We ran PET-MAD-S 1.6 (machine-learned potential) on HfTi<sub>3</sub>N<sub>2</sub> (hafnium titanium nitride) (space group P4mm) ([001] axis strained uniaxially by +2.25%) and found that its volume is 13.1 Å³/atom.
When NbMoPt6 (space group P4/mmm) is calculated with GGA-PBEsol, the density of states within about 0.2 eV of the Fermi level is 0.968 states/eV per atom, the spin polarisation near the Fermi level is 36.77 % and the largest spin moment on one atom is 1.473 μB.
When C<sub>7</sub>H<sub>7</sub>IN<sub>2</sub>S (space group P-1) (under 2 GPa) is calculated with PET-OMat-S+D3(BJ) (machine-learned potential), the volume is 10.7 Å³/atom.
When Fe6Al2GaB6 (space group C2/m) is calculated with GGA-PBEsol, the volume is 8.9 Å³/atom.
When Ca<sub>2</sub>AsI (space group P3m1) is calculated with LDA, the calculated smallest direct gap is 2.115 eV.
When Mg<sub>2</sub>SiTe<sub>4</sub> (space group I-42m) is calculated with RS-DDH, the calculated smallest direct gap is 2.940 eV.
We ran OFR2 on YScCTe (space group P63mc) and found that its formation energy is -1.04 eV/atom.
When InTlF<sub>6</sub> (indium thallium fluoride) (space group R-3) is calculated with GGA-PBEsol, the formation energy is -2.15 eV/atom.
We ran rVV10 on zinc molybdate (space group C2/c) and found that its formation energy is -1.94 eV/atom. Measurements on ZnMoO4 (P-1) find a formation enthalpy of -1139.7 kJ/mol.
When Ta<sub>2</sub>Mo<sub>4</sub>C<sub>3</sub> (tantalum molybdenum carbide) (space group C2/m) (C2/m ordering, 50% unlike pairs) is calculated with PET-OMat-S (machine-learned potential) (remark: without LO-TO splitting), the highest zone-center phonon frequency is 670 cm-1.
We ran r²SCAN on KAsF<sub>4</sub> (space group Pmn2<sub>1</sub>) (remark: doubtful) and found that its hole mass (harmonic mean over directions) is 5.876 m_e.
When triclinic tetrathiafulvalene (C<sub>6</sub>H<sub>4</sub>S<sub>4</sub>) is calculated with PBEsol+D3, the calculated band gap is 1.77 eV.
We ran rev-vdW-DF2 on AgAuGa2O4 (space group C2) and found that its mean electron effective mass is 0.46 m_e.
We ran TM on ZrTi2PdNi3P4 (space group Pm) and found that its density of states within about 0.4 eV of the Fermi level is 0.437 states/eV per atom.
When H4GeNI3 (space group R3) is calculated with HSE06+BSE, the median energy of the optical transitions is 4.227 eV.
We ran PBEsol+DMFT on ScTi<sub>2</sub>CrO<sub>6</sub> (scandium titanium chromium oxide) (space group R3) and found that its calculated band gap is 0.00 eV.
We ran HSE on Sn2Hg2TeSSe2 (space group Cm) and found that its calculated band gap is 0.00 eV.
When Ta<sub>5</sub>V<sub>3</sub>N<sub>6</sub> (tantalum vanadium nitride) (space group C2/m) is calculated with BEEF-vdW, the volume is 11.1 Å³/atom.
When WRb2Br6 (space group Fm-3m) is calculated with HSE, the volume is 33.4 Å³/atom. In experiments on it, the volume is 32.06 Å³/atom (diffraction).
When MoTa<sub>4</sub>Si<sub>3</sub>C<sub>8</sub> (space group P3m1) is calculated with GGA-PBEsol, the volume is 12.4 Å³/atom.
When Sc<sub>2</sub>CoGa<sub>2</sub> intermetallic (space group Amm2) is calculated with AM05, the calculated band gap is 0.00 eV.
We ran r²SCAN on MoNi9As2 (space group P4/mmm) (+1.2% biaxial strain in the (110) plane) and found that its lattice constant a is 3.559 Å, its lattice constant c is 10.95 Å, its density is 9.268 g/cm³, its mean distance to the nearest neighbour is 2.488 Å, its shortest distance from Ni to its first shell of neighbours is 2.488 Å and its longest distance from Ni to its first shell of neighbours is 2.615 Å.
When TaNi6Si (space group P4/mmm) is calculated with PET-OMat-S (machine-learned potential), the elastic constant C44 is 121.0 GPa, the Poisson's ratio (Hill average) is 0.316, the longitudinal speed of sound in a polycrystal is 5.818 km/s, the transverse speed of sound in a polycrystal is 3.016 km/s and the elastic Debye temperature is 444.8 K.
When La<sub>2</sub>Ag<sub>3</sub>Sn<sub>6</sub> intermetallic (space group I4mm) is calculated with PET-OMat-S (machine-learned potential), the volume is 26.4 Å³/atom.